LaPdAgAl2 (space group Cmme, orthorhombic), gallium on the aluminum site (Ga_Al) (5-fold site), 1 out of 12 by r2SCAN => lattice constant a 6.250 Å, lattice constant b 6.255 Å, lattice constant c 10.53 Å, mean distance from the doped site to its 5 nearest neighbours 2.555 Å, change in volume per atom -0.120 %
Nb3NiS6 (space group P6_322, hexagonal) by r2SCAN => lattice constant a 5.801 Å, lattice constant c 11.97 Å [measured: a = 5.758, c = 11.897 Å (powder X-ray diffraction)]